Within PET-OMat-S+D3(BJ) (machine-learned potential), InGaAlP3 (Cm) (remark: without LO-TO splitting) is found to have a highest optical phonon frequency at Γ of 451 cm^-1.
Within HSE06@PBE, K3TaNb2O9 (P4mm) (+3% axial strain along [110] at fixed cross-section) is found to have a computed band gap of 3.3 eV.
Within DFT (LDA), Ge2SSe (R-3m) (remark: without LO-TO splitting) is found to have a highest optical phonon frequency at Γ of 204 cm^-1.
Within DFT-PBE, Hf2Zr2TiN5 (R-3m) is found to have a mean atomic volume of 12 Å³ per atom.
cadmoselite (cadmium selenide) (+2.25% shear deformation between [11-20] and [1-100]) was studied in DFT (LDA), where its strain energy per atom equals 0.662 meV/atom and its shear stress equals 0.347 GPa.
Sb2Se2Te (R3m) (under biaxial strain of +2% in the (0001) plane, other dimensions fixed) was studied in PBE+D3(BJ), where its mean nearest-neighbour (NN) spacing equals 2.933 Å, its shortest Te nearest-neighbour distance equals 2.989 Å and its maximum first-shell bond length around tellurium equals 2.989 Å.
Within SevenNet-0 (machine-learned potential), AgZn2InSe4 (I-42m) is found to have a GH of 14.05 GPa, a Hill-averaged Young's modulus of 38.39 GPa, an elastic stiffness coefficient c11 of 59.97 GPa, an elastic stiffness coefficient c12 of 42.09 GPa, an elastic stiffness coefficient c13 of 41.93 GPa and an elastic stiffness coefficient c33 of 60.41 GPa.
Within DFT-PBEsol, a two-dimensional (2D) nanosheet of molybdenum(IV) sulfide (MoS2) is found to have a computed smallest direct gap of 1.794 eV.
Within DFT (LDA), NaBiTi2O6 (P4mm) (remark: doubtful) is found to have a hole effective mass mh* harmonically averaged over directions of 1.560 m0, a GH of 31.28 GPa, a Hill-averaged Young's modulus of 86.23 GPa and a Poisson's ratio (Voigt–Reuss–Hill average) of 0.378.
Ca3CTe (Pm-3m) (-2.25% axial strain along [001] at fixed cross-section) was studied in PET-MAD-S 1.6 (machine-learned potential), where its strain energy per atom equals 4.661 meV/atom and its uniaxial normal stress (compression negative) equals -2.773 GPa.
In experiments on unstrained MnHg (Pm-3m), the ordered moment is 3.9 μB (for Mn, neutron diffraction). CsCl-type MnHg (Pm-3m) ((111) biaxial strain, ε = -1.5%) was studied in DFT (LDA), where its electronic DOS in a window of about ±0.4 eV centered on the Fermi energy equals 0.685 states/eV per atom and its maximum spin magnetic moment on a single atom equals 3.664 μ_B.
BaPbHf2O6 (Pmm2) (uniaxial [001] strain of +0.8%) was studied in DFT-PBE (remark: doubtful), where its hole effective mass mh* harmonically averaged over directions equals 1.553 m0.
cubic perovskite potassium cadmium fluoride was studied in GW (G0W0 from PBE), where its computed band gap equals 6.2 eV.
Within DFT (LDA), Hf2Si3C3Sn2 (R3m) is found to have a mean atomic volume of 16 Å³ per atom.
HfZr4O10 (R-3m) was studied in MACE-MPA-0 (machine-learned potential), where its lowest zone-centre optic mode frequency (negative when imaginary) equals 71.24 cm^-1.
Sr3HfPb2O9 (Cmmm) was studied in mBJ (remark: doubtful), where its hole effective mass mh* harmonically averaged over directions equals 1.619 m0.
Experimentally, PbTiO3 (P4mm) at ambient pressure has a Young's modulus of 81 GPa (298 K). Experimentally, PbTiO3 (cubic paraelectric, Pm-3m) at ambient pressure has a C11 of 234 GPa (783 K) and a C44 of 62 GPa (783 K). Within DFT-PBE, lead titanium oxide (PbTiO3) (Pm-3m) (under an applied pressure of 20 GPa) is found to have a GH of 120.2 GPa, a Hill-averaged Young's modulus of 312.0 GPa, an elastic stiffness coefficient c11 of 431.8 GPa, an elastic stiffness coefficient c12 of 170.7 GPa and an elastic stiffness coefficient c44 of 113.7 GPa.
vacancy-ordered double perovskite cesium hexachlorostannate(IV) (Fm-3m) (lattice parameters set to Tl2SnCl6 values) was studied in DFT-PBE, where its CBM effective mass equals 0.53 m0.
Within PET-OMat-S (machine-learned potential), Zr3Ga2 (P4/mbm) (+3% shear deformation between [100] and [001]) is found to have a strain energy per atom of 4.884 meV/atom and a shear stress of 2.600 GPa.
When ZrSiO4 (zircon (high), I41/amd) is measured, the density is 4.68 g/cm³. Within DFT (r2SCAN), ZrSiO4 (P2) is found to have a mass density of 2.695 g/cm^3, a mean nearest-neighbour (NN) spacing of 1.709 Å, a unit-cell parameter a of 5.741 Å, a unit cell dimension b of 6.204 Å, a c-axis lattice parameter of 9.520 Å and a β (conventional cell) of 92.25 deg.
BaCaZn2Ge2 (P-6m2) was studied in MACE-MPA-0 (machine-learned potential), where its lowest zone-centre optic mode frequency (negative when imaginary) equals 63.48 cm^-1.
Experiment gives ZnSe (F-43m) a volume of 22.55 Å³/atom (diffraction). zinc(II) selenide (ZnSe) (P4/nmm) was studied in PBE+D3(BJ), where its mean atomic volume equals 22 Å³ per atom.
TaNbW2 (P2/m) was studied in DFT-PBEsol, where its unit-cell parameter a equals 2.786 Å, its unit cell dimension b equals 4.521 Å, its c-axis lattice parameter equals 5.306 Å, its mass density equals 16.18 g/cm^3, its mean nearest-neighbour (NN) spacing equals 2.769 Å and its β (conventional cell) equals 99.98 deg.
VCuCl2F (C2/m) (under an applied pressure of 1.5 GPa) was studied in DFT (r2SCAN), where its net spin moment equals 0.0 μB/atom.